formula	space group	system	observed	functional	remark	result
monoclinic SrInS2Cl	C2/m	-	-	r2SCAN	-	mean distance between the indium site and the 5 closest atoms 2.621 Å
SiP	I4mm	on the lattice of GeP	-	PBEsol	-	N(E) within ~0.2 eV of E_F 0.207 states/eV per atom; average v_F 14.23 10⁵ m/s; directionally averaged bare plasma frequency 7.836 eV; unscreened plasma energy in the basal plane 9.332 eV; Drude plasma energy ħω_p along the c axis 3.169 eV; directionally averaged resistivity–mean free path product 11.27 10⁻¹⁶ Ω m²
hexagonal dipotassium diselenide (KSe)	P-6m2	-	-	HSE06	-	theoretical bandgap 1.53 eV
tetragonal BaAu2P4	I4/mmm	-	-	r2SCAN	-	ρ(300 K) 130.1 μΩ cm
Sn3S2Se4	P-3m1	-	-	HSE06+D3(BJ)	-	theoretical bandgap 1.41 eV
monoclinic NbNi4Ga	C2/m	+2% equibiaxial strain in (010), other strain components zero	-	r2SCAN	-	mean nearest-neighbour distance 2.553 Å; d_min(Ni–first shell) 2.545 Å; longest Ni–X distance (X = first-shell neighbor) 2.779 Å
orthorhombic BaIn2	Imma	-0.75% equibiaxial strain in (001)	-	r2SCAN	-	minimum optical phonon frequency ω_min at the Γ point (imaginary modes negative) 62.32 cm-1
monoclinic BiGaS3	P21/m	-	-	PBEsol	-	conduction-band effective mass 0.37 mₑ
AgGa5Te8	P-42m	-	-	LDA	doubtful: the gap is so narrow that the bands may be crossed or inverted	theoretical min. direct gap 0.215 eV
rhombohedral Mn2Nb5	R-3m	-	-	r2SCAN	-	mass per unit volume 8.632 g cm⁻³; mean nearest-neighbour distance 2.609 Å; cell length a 4.484 Å; unit-cell edge length c 19.04 Å; mean distance between the manganese site and the 14 closest atoms 2.883 Å
rhombohedral Al3B2P3As2	R3m	+1.5% equibiaxial strain in (0001), other strain components zero	-	HSE06	-	mean nearest-neighbour distance 2.196 Å; d_min(As–first shell) 2.082 Å; longest As–X distance (X = first-shell neighbor) 2.480 Å
hexagonal BaPtGa	P63/mmc	-	-	PBEsol+SOC	doubtful	N(E) within ~0.2 eV of E_F 0.705 states/eV per atom
trigonal K2SnH6	P-3m1	-	-	LDA	-	hole effective mass (harmonic mean over directions) 0.591 mₑ; shear modulus (VRH average) 16.95 GPa; polycrystalline Young's modulus (Hill) 41.71 GPa; elastic modulus C11 52.74 GPa; elastic modulus C12 15.56 GPa
NbPt	P4/mmm	-	-	PBEsol	without LO-TO splitting	ω_max(Γ) 191 cm-1
monoclinic Pd2CoNi	C2/m	-	-	r2SCAN	-	minimum optical phonon frequency ω_min at the Γ point (imaginary modes negative) 120.0 cm-1
tetragonal tellurium (Te)	P41	-	Te (trigonal, P3121): band gap 0.32 eV (quoted from earlier literature)	HSE06+D3(BJ)	-	theoretical min. direct gap 0.814 eV